At the HSE06 hybrid DFT level, hexagonal NaZn4Sb3 (space group P6_3/mmc) shows a theoretical band gap of 0.00 eV. At the r2SCAN+rVV10 level, (NH4)2(N2H6)(SO4)2 (space group P-1) shows a theoretical band gap of 6.06 eV. At the r2SCAN meta-GGA level, tetragonal Y5MgAg4 (space group P4/mmm) shows a theoretical band gap of 0.00 eV. At the HSE06 hybrid DFT level, cubic Na6ZnBr8 (space group Fm-3m) shows a theoretical band gap of 4.75 eV. At the HSE06 hybrid DFT level, triclinic CdC2O2N2H6I2 (space group P-1) shows a theoretical band gap of 4.03 eV. At the HSE06 hybrid DFT level, K2In2SnO6 (space group C2/m) shows a theoretical band gap of 3.85 eV. At the HSE06 hybrid DFT level, monoclinic K3PrDy2O6 (space group C2/m) (remark: 4f levels left out) shows a theoretical band gap of 5.31 eV. According to r2SCAN meta-GGA, rhombohedral Ce2Rh3Be (space group R-3m) has a theoretical band gap of 0.00 eV. At the HSE06 hybrid DFT level, C4H6ClCuN10 (space group P2/c) shows a theoretical band gap of 1.40 eV. At the GW (G0W0 from r2SCAN) level, SrRh2(SeO3)4 (space group P2/m) shows a theoretical band gap of 3.18 eV. At the HSE06 hybrid DFT level, Co3Mn2Cr3O16 (space group Cm) shows a theoretical band gap of 2.03 eV. According to HSE06 hybrid DFT, rhombohedral Na3La3SnS8 (space group R-3m) has a theoretical band gap of 1.79 eV. According to HSE06 hybrid DFT, Sn2SiS4 (space group P21/c) has a theoretical band gap of 2.51 eV. In the lab, it shows a band gap of 2.0 eV (monoclinic). According to r2SCAN+rVV10, monoclinic La4BBrCl4 (space group C2/m) has a theoretical band gap of 0.00 eV. At the r2SCAN meta-GGA level, MnNiP2 (space group Pmc21) shows a theoretical band gap of 0.00 eV. According to HSE06 hybrid DFT, monoclinic CuTiTe2 (space group P2_1/m) has a theoretical band gap of 0.00 eV. At the HSE06 hybrid DFT level, monoclinic K3Np2VSe6 (space group C2/m) shows a theoretical band gap of 1.58 eV. At the r2SCAN+U+rVV10 level, monoclinic RbCdVCl6 (space group C2) shows a theoretical band gap of 1.62 eV. According to r2SCAN meta-GGA, tetragonal Mn5Sn7 (space group I4mm) has a theoretical band gap of 0.00 eV. At the r2SCAN meta-GGA level, tetragonal Pd5AuGe (space group P4/mmm) shows a theoretical band gap of 0.00 eV. At the HSE06 hybrid DFT level, trigonal TlZnRuCl6 (space group P312) shows a theoretical band gap of 1.89 eV. According to HSE06 hybrid DFT, CsMnI2Br (space group I4cm) has a theoretical band gap of 3.41 eV. According to HSE06 hybrid DFT, rhombohedral Mg2Pd4AuSb (space group R-3m) has a theoretical band gap of 0.00 eV. According to HSE06 hybrid DFT, OsCl4F2 (space group P-1) has a theoretical band gap of 0.00 eV. At the HSE06 hybrid DFT level, LiBiGe2O6 (space group C2/c) shows a theoretical band gap of 4.10 eV. At the HSE06 hybrid DFT level, AcAmZr2O7 (space group Imma) shows a theoretical band gap of 3.21 eV. According to r2SCAN+rVV10, C4H10AuO2PSe2 (space group Iba2) has a theoretical band gap of 1.90 eV. At the HSE06 hybrid DFT level, trigonal NiTeS (space group P3m1) shows a theoretical band gap of 0.00 eV. At the r2SCAN meta-GGA level, tetragonal TaNb2Pd (space group P4mm) shows a theoretical band gap of 0.00 eV. At the HSE06 hybrid DFT level, rhombohedral Ni5P6TeO24 (space group R3) shows a theoretical band gap of 0.35 eV. At the r2SCAN+rVV10 level, monoclinic C2H6CuISe (space group P2_1/c) shows a theoretical band gap of 2.74 eV. According to HSE06 hybrid DFT, trigonal BiGaTeO6 (space group P312) has a theoretical band gap of 3.59 eV. As measured, it has a band gap of 3.49 eV (298 K, UV-vis diffuse reflectance).